Q: What does r²SCAN give for Ag₂AlBSe₄ (space group I4̄)?
A: The volume is 21.9 Å³ per atom.

Q: What does HSE06 give for Bi₁₃O₂₀ (space group I23)?
A: The volume is 16.8 Å³ per atom.
Experiment gives it a volume of 16.32 Å³/atom (diffraction).

Task: estimate the r²SCAN result for Cd₂ZnS₃ (space group Imm2).
Answer: volume 23.3 Å³ per atom

Q: What does r²SCAN+rVV10 give for Sr₂InTaO₆ (space group P2₁/c)?
A: The volume is 13.3 Å³ per atom.
Experiment gives Sr2InTaO6 (P21/c) a volume of 13.35 Å³/atom (diffraction).

Task: estimate the r²SCAN+U result for Li₅Cu₂Fe₅O₁₂ (space group C2).
Answer: volume 9.2 Å³ per atom

Q: What does r²SCAN give for cubic Mg₂Sn?
A: The volume is 25.7 Å³ per atom.
In the lab, it shows a volume of 25.80 Å³/atom (diffraction).

Q: What does r²SCAN+rVV10 give for Nd₂Ti₃O₈Cl₂ (space group Pbcn)?
A: The volume is 14.2 Å³ per atom.

Q: What does r²SCAN give for MnCu₅ (space group C2/m)?
A: The volume is 12.0 Å³ per atom.

Q: What does r²SCAN give for K2SrBe2F8 (space group R-3m)?
A: The volume is 13.1 Å³ per atom.

Q: What does r²SCAN+rVV10 give for Ca₃TeO₆ (space group P2₁/c)?
A: The volume is 12.8 Å³ per atom.

Q: What does r²SCAN give for Co₄Ga₃Sn (space group R3̄m)?
A: The volume is 12.6 Å³ per atom.

Task: estimate the r²SCAN result for Zr8Bi (space group I4/mmm).
Answer: volume 23.4 Å³ per atom

Q: What does r²SCAN give for La₁₂Co₅In (space group Immm) (spin polarisation off)?
A: The volume is 28.2 Å³ per atom.

Q: What does r²SCAN give for Th₄NiGe₈ (space group Pmm2)?
A: The volume is 22.1 Å³ per atom.

Task: estimate the r²SCAN result for Y₄Si₃ (space group I4̄3d).
Answer: volume 24.3 Å³ per atom

Task: estimate the r²SCAN result for CdV₂O₄ (space group Fd3̄m).
Answer: volume 11.7 Å³ per atom
Experimentally, it has a volume of 11.74 Å³/atom (diffraction).

Q: What does r²SCAN give for zinc-blende GaAs?
A: The volume is 22.7 Å³ per atom.
When it is measured, the volume is 22.59 Å³/atom (diffraction).

Q: What does r²SCAN give for Sr₂TiRuO₆ (space group P4/mmm)?
A: The volume is 12.0 Å³ per atom.

Task: estimate the r²SCAN+U result for delafossite CuGaO2 (space group R-3m).
Answer: volume 10.9 Å³ per atom
As measured, it has a volume of 11.32 Å³/atom (diffraction).

Task: estimate the r²SCAN result for Sr₂CuSi (space group P2₁/m).
Answer: volume 29.1 Å³ per atom

Q: What does r²SCAN+rVV10 give for LaMgGa (space group P6̄2m)?
A: The volume is 25.3 Å³ per atom.
In the lab, it shows a volume of 25.56 Å³/atom (diffraction).

Q: What does r²SCAN give for Ta₃Ni₄ (space group I4/mmm)?
A: The volume is 13.7 Å³ per atom.

Task: estimate the r²SCAN result for Bi₆TeO₁₂ (space group R3̄).
Answer: volume 15.7 Å³ per atom

Task: estimate the r²SCAN result for CuGePSe (space group Pca2₁).
Answer: volume 20.3 Å³ per atom

Q: What does r²SCAN give for Ba₂PaBi₃ (space group C2/m)?
A: The volume is 40.3 Å³ per atom.

Q: What does r²SCAN give for MnGe (space group P6₃/mmc)?
A: The volume is 16.3 Å³ per atom.

Task: estimate the r²SCAN result for Zr₅Al₃N (space group P6₃/mcm).
Answer: volume 18.4 Å³ per atom

Q: What does r²SCAN give for NdCoSi3 (space group I4mm)?
A: The volume is 16.2 Å³ per atom.

Task: estimate the r²SCAN result for Hf₃Zr₂Ni₂ (space group C2/m).
Answer: volume 19.2 Å³ per atom

Q: What does r²SCAN+rVV10 give for Ca₂IrO₅ (space group Pnma)?
A: The volume is 12.3 Å³ per atom.

Task: estimate the r²SCAN result for BaSiO3 (space group P21/c).
Answer: volume 15.4 Å³ per atom

Task: estimate the r²SCAN result for Ca₂ZrTiGe₂O₁₀ (space group P1̄).
Answer: volume 12.6 Å³ per atom